Task: estimate the GGA-PBEsol result for Al4Cu3PdZr4 (space group P2/m).
Answer: volume 16 Å³/atom

Q: What does GGA-PBEsol give for GdI6In2Rb (space group R3) (remark: without LO-TO splitting)?
A: The highest zone-center phonon is 127 cm-1.

Q: What does LDA (VWN) give for YZr3 (space group P-6m2)?
A: The density of states within about 0.2 eV of the Fermi level is 1.143 states/eV per atom and the mean Fermi velocity is 2.310 10⁵ m/s.

Task: estimate the GGA-PBEsol result for Sr2Ir3Cu (space group R-3m).
Answer: volume 18 Å³/atom

Q: What does MS-B86bl give for AgCuSc2Se4 (space group Cm)?
A: The volume is 23 Å³/atom.

Task: estimate the r2SCAN meta-GGA result for AgPdSc (space group Cmcm) (+1.5% shear deformation between [010] and [100]).
Answer: density of states within about 0.2 eV of the Fermi level 0.464 states/eV per atom, energy relative to the unstrained cell 0.690 meV/atom and shear stress 0.847 GPa

Q: What does SOGGA11 give for B3N2P (space group Imm2) ((100) in-plane biaxial strain of +2.4%) (remark: without LO-TO splitting)?
A: The highest zone-center phonon is 928 cm-1.

Task: estimate the GGA-PBEsol result for A15 SnV3 (+1% biaxial strain in (001), no Poisson relaxation) (remark: without LO-TO splitting).
Answer: highest zone-center phonon 256 cm-1

Task: estimate the HSE06 hybrid DFT result for Nb3O6W (space group R3).
Answer: theoretical band gap 0.0 eV

Task: estimate the GGA-PBEsol result for TiMoSiC3 (space group P3m1).
Answer: elastic constant C33 245.5 GPa, elastic constant C44 61.20 GPa, Poisson's ratio (Hill average) 0.363, longitudinal speed of sound in a polycrystal 7.649 km/s, transverse speed of sound in a polycrystal 3.545 km/s and elastic Debye temperature 520.3 K

Q: What does BEEF-vdW give for I6MgTh (space group P-31m)?
A: The hole mass (harmonic mean over directions) is 1.736 m_e, the shear modulus (Hill average) is 4.09 GPa, the Young's modulus (Hill average) is 10.35 GPa, the elastic constant C11 is 10.83 GPa, the elastic constant C12 is 3.10 GPa and the elastic constant C13 is 2.37 GPa.

Task: estimate the BLYP result for InO3P (space group Cmc21).
Answer: electron effective mass 0.49 m_e

Task: estimate the SevenNet-0 (machine-learned potential) result for YRhCuZn (space group F-43m) (remark: without LO-TO splitting).
Answer: highest zone-center phonon 173 cm-1

Task: estimate the DSH result for CdH4O2Br2 (space group C2/m).
Answer: theoretical band gap 6.4 eV

Q: What does HSE06 hybrid DFT give for AgF6Te (space group Fm-3m) ((111) in-plane biaxial strain of +2.4%)?
A: The lowest optical phonon at the zone centre (negative if imaginary) is 36.52 cm⁻¹.

Q: What does GGA-PBEsol give for La2O6PtZn (space group R-3) (remark: without LO-TO splitting)?
A: The highest zone-center phonon is 650 cm-1.

Task: estimate the PET-OMat-S+D3(BJ) (machine-learned potential) result for AsBrS (space group P63mc).
Answer: bulk modulus 27 GPa

Q: What does DD-r²SCANH give for MgTe (space group R-3m)?
A: The theoretical smallest direct gap is 3.619 eV.
Measurements on MgTe (F-43m) find a band gap of 3.5 eV (quoted in the Experimental column of Table 1).

Task: estimate the GGA-PBEsol result for TiRhPdCu (space group Pmmm).
Answer: bulk modulus 211 GPa

Task: estimate the HSE06 hybrid DFT result for Cs2GeF2Cl4 (space group I4/mmm).
Answer: theoretical band gap 4.6 eV

Task: estimate the HSE12 result for Cu3In (space group I4/mmm) (remark: without LO-TO splitting).
Answer: highest zone-center phonon 200 cm-1

Q: What does PET-OMat-S (machine-learned potential) give for Zr3MoPd2Si3 (space group Amm2)?
A: The bulk modulus is 158 GPa.

Task: estimate the HSE06 hybrid DFT result for InSbSn (space group F-43m) (at the lattice parameters of AgSnSb).
Answer: lowest optical phonon at the zone centre (negative if imaginary) 115.0 cm⁻¹

Q: What does r2SCAN meta-GGA give for Fe4MgV (space group F-43m) (remark: doubtful)?
A: The formation energy is 0.0 eV/atom.

Task: estimate the DFT-LDA result for MgCd3S3Se (space group P3m1) (at 3 GPa).
Answer: lowest optical phonon at the zone centre (negative if imaginary) 27.95 cm⁻¹

Q: What does MACE-MPA-0 (machine-learned potential) give for PdPtTi2 (space group P4/mmm) (remark: without LO-TO splitting)?
A: The highest zone-center phonon is 243 cm-1.

Task: estimate the PET-OMAD-S (machine-learned potential) result for GaNZr2 (space group Cm).
Answer: volume 16 Å³/atom

Q: What does PBEsol+SOC give for Au2Se (space group P-3m1)?
A: The density of states within about 0.2 eV of the Fermi level is 0.548 states/eV per atom and the mean Fermi velocity is 8.436 10⁵ m/s.

Q: What does rVV10 give for α-AuF6O2 (P = 3 GPa) (remark: without LO-TO splitting)?
A: The highest zone-center phonon is 1662 cm-1.

Q: What does r2SCAN meta-GGA give for AuCs5S2Se (space group P4/mmm)?
A: The formation energy is -1.1 eV/atom.

Task: estimate the GGA-PBEsol result for Hf4NbVC6 (space group C2/m) (remark: without LO-TO splitting).
Answer: highest zone-center phonon 716 cm-1

Q: What does OFR2 give for Ag2GaZr (space group I4/mmm)?
A: The theoretical band gap is 0.0 eV.